First-principles data

Within HSE06 hybrid DFT, Al2CaAs2O7 (R32) is found to have a theoretical direct gap E_g^dir of 5.66 eV and a theoretical band gap with SOC of 5.53 eV. Within r2SCAN+rVV10, scandium rhodium telluride (ScRhTe) (F-43m) is found to have a density of 7.47 g/cm3, an energy relative to the most stable decomposition products of -77 meV/atom and an atomisation energy per atom of 5.35 eV per atom. An interstitial Cu atom (Cu_i) in alpha-dibismuth trimolybdenum dodecaoxide was studied in the study of a defect (r2SCAN, against HSE06's band edges), where its energy of formation of the defect with the Fermi energy at the gap centre, in the growth limit that favours it equals -0.33 eV and its formation energy of interstitial Cu at mid-gap, referenced to elemental Cu equals -0.33 eV. dysprosium chromium oxide (Dy3CrO6) (R-3) was studied in r2SCAN meta-GGA, where its G-modulus equals 67 GPa and its elastic modulus (E) equals 176 GPa. MnPtAsO6 (P-31c) was studied in r2SCAN+rVV10, where its mean atomic volume equals 10.1 Å³ per atom. GdSeF (P4/nmm) was studied in r2SCAN meta-GGA, where its density equals 7.71 g/cm3, its energy relative to the most stable decomposition products equals -5 meV/atom and its atomisation energy per atom equals 5.63 eV per atom. Within r2SCAN+U, YCrO4 (I41/amd) is found to have a density of 4.31 g/cm3 and an energy relative to the most stable decomposition products of -8 meV/atom. The (201) surface of titanium vanadium oxide (Ti2VO4) (C2/m) was studied in r2SCAN+U, where its valence band maximum below the vacuum level equals 3.56 eV. The (211) surface of terbium magnesium germanide (Tb2MgGe2) (P4/mbm) was studied in DFT (PBEsol), where its workfunction equals 3.64 eV. The (11-21) surface of Zr-Co-Sn compound ZrCoSn (P-62m) was studied in RPBE (remark: on the ZrCo side of (11−21), O next to Zr, H to Co and Zr), where its RPBE activation energy for H2O* dissociation equals 0.41 eV, its RPBE transition-state energy for H2O dissociation equals -0.147 eV and its final-state energy E_FS for H2O dissociation (adjacent fragments, RPBE) equals -1.77 eV. Within HSE06 hybrid DFT, Mg4As2S (I-42d) is found to have a magnetic moment of 0.00 μB/atom. Within r2SCAN+rVV10, Cs2WO4 (cesium tungstate) (Pnma) is found to have a density of 5.40 g/cm3, an energy relative to the most stable decomposition products of -115 meV/atom and an atomisation energy per atom of 5.45 eV per atom. Within r2SCAN meta-GGA, cerium iridium boride (CeIr2B) (I41/amd) is found to have a magnetic moment of 0.14 μB/atom. Within r2SCAN meta-GGA, RhSbAs (P21/c) is found to have a ΔE for the lowest-energy site swap of two unlike atoms of 0.38 eV. Within r2SCAN meta-GGA, the Mg-Ag-Tl compound Mg4Ag3Tl (P4/mmm) is found to have a formation enthalpy of -0.16 eV per atom. A neutral Se monovacancy (V_Se) in barium cadmium selenide (Ba2CdSe3) (Pnma) (Se-rich) was studied in r2SCAN+rVV10, where its energy of formation equals 3.14 eV. Li3Zn(CO3)(PO4) (P21) was studied in DD-RSH-CAM with spin-orbit coupling, where its theoretical DD-RSH-CAM direct–fundamental gap difference E_g,dir − E_g equals 0.34 eV. Within r2SCAN+rVV10, copper aluminum selenide (Cu2AlSe3) (Cc) is found to have an elongation of the equilibrium crystal shape of 1.07, a flatness of the equilibrium crystal habit of 1.008, a ⟨γ⟩_Wulff of 0.64 J/m^2, a 5 nm particle formation energy of -0.450 eV per atom and a sphericity (Wulff construction) of 0.94. The (211) surface of Na3Ir4Ge4 (I-43m) was studied in r2SCAN meta-GGA, where its surface energy γ equals 1.18 J/m^2. Within r2SCAN+rVV10, the Zr-Ir-In compound ZrIrIn (P-62m) is found to have a K_0 of 166 GPa. Within r2SCAN meta-GGA, CsBa2Nb3O10 (P4/mmm) is found to have a mean atomic volume of 15.6 Å³ per atom. As measured, CsBa2Nb3O10 (P4/mmm) has a volume of 15.40 Å³/atom (diffraction). Within DFT (PBEsol), NbAs (niobium arsenide) (I41md) is found to have a G-modulus of 98 GPa and an elastic modulus (E) of 248 GPa. CaCu2O4 (I41/a) was studied in HSE06 hybrid DFT, where its minimum vertical separation between the two lowest conduction bands near the CBM (HSE06, up to 5 eV) equals 0.80 eV. Within r2SCAN meta-GGA, cadmium bismuth antimonide (CdBiSb) (P1) is found to have a formation enthalpy of 0.05 eV per atom.